Simulation summary

We ran DFT-PBE on a 2D sheet of ZrSe2 and found that its valence band maximum below the vacuum level is 5.62 eV. When TaNbCN (R3m) (+2.25% [1-100]/[0001] shear strain) is calculated with DFT (r2SCAN), the density of states within about 0.2 eV of the Fermi energy is 0.266 states/eV per atom, the Fermi velocity averaged over the Fermi surface is 8.136 10⁵ m/s, the elastic strain energy is 3.278 meV atom⁻¹ and the shearing stress (τ) is 4.254 GPa. We ran DFT-PBE on BaSrTi2O6 (P4mm) (+2.4% uniaxial strain along [100]) and found that its unit cell dimension c is 8.077 Å, its D_calc is 5.369 g cm⁻³, its average nearest-neighbour interatomic distance is 2.085 Å, its shortest O–X distance (X in the first shell) is 1.814 Å, its longest O–neighbour distance in the first coordination sphere is 2.033 Å and its ⟨ε⊥⟩ is -0.863 %. We ran PET-OMat-S (machine-learned potential) on TiTaNi3Al3 (R3m) and found that its E_form is -0.41 eV atom⁻¹. When WMoO4 (Cmmm) (-1.5% uniaxial strain along [010]) is calculated with DFT (r2SCAN), the cell volume per atom is 10.9 Å³ per atom. We ran DFT (r2SCAN) on RuCo2NiSi8 (R3m) (-4.5% uniaxial strain along [11-20], other dimensions held) and found that its average nearest-neighbour interatomic distance is 2.261 Å, its shortest Si–X distance (X in the first shell) is 2.212 Å and its longest Si–neighbour distance in the first coordination sphere is 2.783 Å. We ran DFT (LDA) on a 2D sheet of Hg3AsSe4I (+1% equibiaxial in-plane strain) and found that its elastic strain energy is 1.096 meV atom⁻¹ and its mean in-plane stress (σxx + σyy)/2 (negative in compression) is 0.295 N/m. We ran DFT-PBEsol on Pb2ZrGeN4 (Cm) (-1% equibiaxial strain in (100)) and found that its calculated direct band gap is 2.210 eV. When Ti4Mo2AlSn (R-3m) is calculated with DFT-PBE, the lattice constant a is 4.541 Å, the unit cell dimension c is 22.31 Å, the D_calc is 6.613 g cm⁻³ and the average nearest-neighbour interatomic distance is 2.733 Å. We ran PBE+D3(BJ) on AlB5P6 (P-62m) (under 4 GPa) and found that its cell volume per atom is 14.7 Å³ per atom. When GeSi5 (Imm2) is calculated with revPBE, the cell volume per atom is 21.2 Å³ per atom. We ran DFT-PBE on Tm5Fe9P7 (Amm2) and found that its lattice constant a is 3.732 Å, its unit-cell edge length b is 25.09 Å and its unit cell dimension c is 6.364 Å. We ran DFT-PBEsol on AlSc2N3 (Immm) (remark: doubtful) and found that its minimum optical phonon frequency ω_min at the Γ point (imaginary modes negative) is 125.2 cm^-1. When Ga2AlInSb4 (Pmm2) is calculated with DFT-PBE, the cell volume per atom is 31.7 Å³ per atom. When a 2D sheet of ordered HfS1.5Se0.5 is calculated with HSE06@PBE, the valence band maximum below the vacuum level is 6.41 eV. When TiPtSe4 (P-3m1) is calculated with rev-vdW-DF2, the cell volume per atom is 21.5 Å³ per atom. We ran DFT (r2SCAN) on SnSi7C8 (P3m1) and found that its lattice constant a is 3.138 Å, its unit cell dimension c is 20.64 Å, its D_calc is 3.880 g cm⁻³, its average nearest-neighbour interatomic distance is 1.895 Å, its shortest C–X distance (X in the first shell) is 1.839 Å and its longest C–neighbour distance in the first coordination sphere is 2.041 Å. We ran GFN1-xTB (tight binding) on willemite-II Si3N4 and found that its cell volume per atom is 10.4 Å³ per atom. In experiments on Si3N4 (P63/m), the volume is 10.39 Å³/atom (200 K, diffraction). We ran PET-OMat-S (machine-learned potential) on Cu2AgAl2 (R-3m) (remark: without LO-TO splitting) and found that its maximum zone-center phonon frequency (no LO-TO splitting) is 300 cm^-1. We ran r2SCAN+rVV10 on ZrSiO4 (P21212) (on the lattice of GeSiO4) and found that its average electron effective mass is 0.88 mₑ. When BaNaAgSnSe4 (C2) (under 4 GPa) is calculated with DFT-PBE (remark: doubtful), the lattice constant a is 10.36 Å, the unit cell dimension c is 7.346 Å, the shortest Ba–X distance (X in the first shell) is 3.334 Å, the longest Ba–neighbour distance in the first coordination sphere is 3.381 Å and the volume change is -10.48 %. When Al2O3 (Pna21) (+2% biaxial strain in the (001) plane) is calculated with DFT (r2SCAN), the lattice constant a is 4.933 Å, the unit-cell edge length b is 8.478 Å, the unit cell dimension c is 8.817 Å, the D_calc is 3.673 g cm⁻³, the average nearest-neighbour interatomic distance is 1.810 Å and the shortest O–X distance (X in the first shell) is 1.756 Å. Experimentally, Al2O3 (Pna21) has a = 4.834, b = 8.31, c = 8.935 Å (diffraction, on the paper's own axes). Experimentally, unstrained Al2O3 (κ, Pna21) has a density of 3.72 g/cm³. When GeSi2 (Imm2) is calculated with HSE06@PBE, the calculated direct band gap is 1.641 eV. We ran DFT-PBE on Er3Mn4Al4 (Immm) and found that its E_form is -0.17 eV atom⁻¹. We ran PET-OMat-S (machine-learned potential) on VMoP2 (P3m1) and found that its elastic tensor component C44 is 196.3 GPa, its VRH Poisson's ratio is 0.215, its polycrystalline longitudinal sound velocity is 7.579 km/s, its polycrystalline transverse sound velocity is 4.568 km/s and its Debye temperature ΘD from the average sound velocity is 625.4 K. When KAgCl2 (P-3m1) is calculated with HSE06@PBE, the calculated bandgap energy is 4.15 eV. We ran optB88-vdW on RbPbI2Br (Pmmm) (under 1.5 GPa) and found that its calculated bandgap energy is 1.91 eV. We ran DFT-PBE on a 2D sheet of GeCrTe3 and found that its valence band maximum below the vacuum level is 4.96 eV. We ran SevenNet-0 (machine-learned potential) on LaLuO3 (P3m1) (remark: doubtful: the cell is unstable against strain in DFT) and found that its elastic tensor component C11 is 182.6 GPa, its elastic tensor component C12 is 151.6 GPa, its elastic tensor component C13 is 75.33 GPa, its elastic tensor component C33 is 143.7 GPa and its elastic tensor component C44 is 54.06 GPa. We ran DFT-PBE on InSc3O6 (Cm) and found that its average electron effective mass is 0.61 mₑ. When ordered In0.25Ga0.75Se0.75S0.25 (P3m1) is calculated with PET-OMat-S+D3(BJ) (machine-learned potential), the minimum optical phonon frequency ω_min at the Γ point (imaginary modes negative) is 22.65 cm^-1. When GeHfO4 (Cmmm) is calculated with WC, the E_form is -2.56 eV atom⁻¹.